HSEsol run on KCrS2 (11-20) surface (P-3m1, No. 164), 3.6 Å thick film finished: net magnetic moment μ = 0.75 μB/atom
HSE06 run on SrIrCuZn (R3m, No. 160), Cu_Zn[0], supercell size: 32 atoms finished: electronic density of states near the Fermi level (within about 0.4 eV) = 0.347 states/eV per atom
HSE06 run on BaPt2AsSb (P21/m) (remark: doubtful) finished: electronic density of states near the Fermi level (within about 0.2 eV) = 0.369 states/eV per atom
HSE06 run on Zr6CuAs2 (10-10) surface (P-62m, No. 189), 19.2 Å thick film finished: calculated band gap = 0.00 eV
optB88-vdW run on ZrNbCAs (11-20) surface (P-3m1, No. 164), 5.0 Å thick film finished: electron work function = 4.15 eV
HSE12s run on Y2Rh5P2 (P4/mmm, No. 123) finished: electronic density of states near the Fermi level (within about 0.4 eV) = 0.360 states/eV per atom
r2SCAN run on Pb5SnS4Se2 (Pm, No. 6) finished: calculated largest energy gap near the Fermi level = 0.498 eV, calculated occupied-unoccupied gap = 0.498 eV
PBEsol run on Ba3SrNb2O9 (P-3m1, No. 164), Cr_Nb, substituted fraction x = 1/4 finished: substitution energy = 4.17 eV
r2SCAN run on LaYNi4Ga2 (P-6m2, No. 187), Co_Ni (next to 3 Ga, 1 La, 3 Ni and 3 Y), substituted fraction x = 1/16 finished: electronic density of states near the Fermi level (within about 0.4 eV) = 0.634 states/eV per atom
LDA run on Fe (P6/mmm, No. 191) finished: calculated band gap = 0.00 eV [experimental value: Fe (Im-3m): band gap = 0 eV (a metal, no gap)]
PBEsol run on ZrW2O8, N substituting for O (1-fold site) in a sheet, 1 in 24 finished: EA = 7.42 eV
HSE12s run on Sr4Mg5La (110) surface (P4/mmm, No. 123), 11.5 Å thick film finished: electronic density of states near the Fermi level (within about 0.2 eV) = 0.954 states/eV per atom
r2SCAN+SOC run on Ti3Ir (Immm), (010) surface, 8.8 Å film finished: electron work function = 4.42 eV
LDA run on L12 MnPt3 (Pm-3m, No. 221), Pd_Mn, substituted fraction x = 1/8 finished: electronic density of states near the Fermi level (within about 0.4 eV) = 1.062 states/eV per atom, spin polarization around the Fermi energy = 26.76 %, net μ_spin per cell = 29.06 Bohr magnetons, largest local magnetic moment (spin contribution) = 3.670 Bohr magnetons
HSE06 run on Ge2BiSb3Se8 (Pm, No. 6) (remark: doubtful: it includes the strain energy of another functional's geometry) finished: GeBi2Se4–GeSb2Se4 mixing energy (R3m endmembers as reference) = -1.187 meV per atom
PET-MAD-S 1.6+D3(BJ) (machine-learned potential) run on SiGeS4 (P21, No. 4) finished: B_0 = 17 GPa
PBEsol run on Ba7CaPb16 (Pm, No. 6) finished: enthalpy of formation = -0.47 eV/atom
r2SCAN run on β-FeB (001) surface, 7.9 Å thick film finished: electronic density of states near the Fermi level (within about 0.2 eV) = 0.446 states/eV per atom, spin polarization around the Fermi energy = -37.03 %, largest local magnetic moment (spin contribution) = 2.488 Bohr magnetons
r2SCAN+SOC run on HfZr2 (11-20) surface (P6/mmm, No. 191), 9.9 Å thick film finished: surface energy per unit area = 1.95 J m-2
PBEsol run on CrIr2 (001) surface (Cmcm, No. 63), 8.5 Å thick film finished: electron work function = 5.31 eV
r2SCAN+D3(BJ)-ATM run on Sc2Se (100) surface (Pnma, No. 62), 3.6 Å thick film finished: electron work function = 3.46 eV
PBEsol run on CaIr2O6 (P-31m), (11-20) surface, 10.5 Å film finished: net magnetic moment μ = 0.14 μB/atom
optB88-vdW run on NbIr (P4/mmm), Pd substituting for Nb, 1 in 16 finished: electronic density of states near the Fermi level (within about 0.4 eV) = 0.793 states/eV per atom
PBEsol run on BiTaO4 (Cm) finished: volume per atom = 15.1 A^3/atom [experimental value: BiTaO4 (Pnna): volume = 13.72 Å³/atom (diffraction)]
revTPSS run on In3Al3As4Sb2 (Cm, No. 8), Sb_i[0], 36-atom cell, chemical potentials of the pure elements (remark: doubtful: it includes the strain energy of another functional's geometry) finished: ΔE_f = 2.58 eV
r2SCAN+rVV10 run on Y3Co7Si2 (C2/m, No. 12), Al_Si, substituted fraction x = 1/6 finished: electronic density of states near the Fermi level (within about 0.4 eV) = 0.716 states/eV per atom, spin polarization around the Fermi energy = -33.07 %, net μ_spin per cell = 20.46 Bohr magnetons, largest local magnetic moment (spin contribution) = 1.826 Bohr magnetons
PBEsol run on Y6AsSe5 (C2/m) finished: volume per atom = 23.2 A^3/atom
vdW-DF3-opt2 run on CsCl-type H4NCl (P-43m, No. 215) finished: G_H = 15.61 GPa, VRH Young's modulus = 39.59 GPa, C11 = 48.76 GPa, C12 = 18.30 GPa, C44 = 15.87 GPa, polycrystalline Poisson's ratio ν (Hill average) = 0.268
r2SCAN+rVV10+SOC run on BaAu4In6 (P-6m2, No. 187) (remark: doubtful) finished: electronic density of states near the Fermi level (within about 0.4 eV) = 0.362 states/eV per atom
r2SCAN+SOC run on La3Al3Si (Imm2), (010) surface, 6.6 Å film finished: electronic density of states near the Fermi level (within about 0.2 eV) = 0.850 states/eV per atom
HSE06 run on In2Al3P3Sb2 (11-20) surface (R3m, No. 160), 6.2 Å thick film finished: calculated band gap = 0.78 eV
mBJ run on BaZn2Si2O7 (Cmcm, No. 63) finished: calculated largest energy gap near the Fermi level = 5.730 eV, calculated occupied-unoccupied gap = 5.730 eV